crystal, space group, system, method, remark, result, experiment
Co3Pd, P-3m1, -, MEAM (force field), -, bulk modulus K 218 GPa, -
orthorhombic intermetallic MnFe3Co2Ni2, No. 69, "+2% equibiaxial strain in (001), other strain components zero", DFT (LDA), -, net magnetization 2.03 μ_B/atom, -
PdAuSn8, C222, +1.5% biaxial strain in the (001) plane, PET-OMat-S (machine-learned potential), -, atomic volume 26.1 Å³ per atom, -
cubic ordered Ta0.25Nb0.75C, No. 221, -, SevenNet-0 (machine-learned potential), -, Hill shear modulus 135.8 GPa; VRH Young's modulus 354.5 GPa; second-order elastic constant C11 605.9 GPa; second-order elastic constant C12 151.9 GPa; second-order elastic constant C44 95.01 GPa; Hill-averaged Poisson ratio 0.305, -
orthorhombic scandium orthoniobate, No. 31, -, DFT (PBEsol), -, atomic volume 11.3 Å³ per atom, -
hexagonal intermetallic LaCeLi2Sn2, No. 187, in the LaCeCu2Sn2 lattice, DFT (PBEsol), -, max. atomic spin moment m_s 0.656 μ_B, -
tetragonal scandium orthotantalate, No. 115, -, RPBE, -, atomic volume 11.2 Å³ per atom, -
Si2CGe, P3m1, at 16 GPa, DFT (r2SCAN), -, density of electronic states g(E) within roughly 0.4 eV on either side of the Fermi level 0.227 states/eV per atom, -
trigonal ruthenium cobalt platinum silicide RuCoPtSi6, No. 156, -, DFT (r2SCAN), -, density of electronic states g(E) within roughly 0.2 eV on either side of the Fermi level 0.345 states/eV per atom, -
rhombohedral Zn7S4Se3, No. 160, "R3m-ordered, unlike-pair fraction 14%", Stillinger-Weber (force field), -, "E_rel (reference: R3m ordering, 29% unlike pairs) -1.190 meV/atom", -
WIrO4, Cmmm, -1.6% uniaxial strain along [010], PET-OMat-S (machine-learned potential), doubtful: it relaxed to a cell whose proportions differ from the given one's by over 8%, "strain-induced change in total energy 3.767 meV/atom; uniaxial stress (+ tensile, − compressive) -6.476 GPa", -
Ba2InSbTe5, Cmc21, -, WC, -, calculated band gap E_g 0.54 eV, -
wurtzite ZnTe, P63mc, -, PBE+D3, -, second-order elastic constant C33 96.37 GPa; second-order elastic constant C44 18.62 GPa, -
rhombohedral K4BePAs, No. 160, sheared by +1.12% between the [1-100] and [0001] axes, DFT (PBE), -, CBM effective mass 0.28 m0, -
chalcopyrite CdGeAs2, I-42d, +1.5% biaxial strain in the (001) plane, DFT (r2SCAN), -, unit-cell edge length a 6.074 Å; length of lattice vector c 11.10 Å; theoretical density 5.429 g/cm3; mean nearest-neighbour distance 2.508 Å; d_min(As–first shell) 2.454 Å; longest As bond length in the first coordination shell 2.669 Å, "unstrained CdGeAs2 (I-42d): density = 5.6 g/cm³ (crystalline state); unstrained CdGeAs2 (tetragonal chalcopyrite, I-42d): a = 5.945, c = 11.215 Å (high-resolution XRD)"
hexagonal ordered Si0.5Ge0.5C, No. 187, under biaxial strain of -0.75% in the (10-10) plane, rev-vdW-DF2, -, atomic volume 14.9 Å³ per atom, -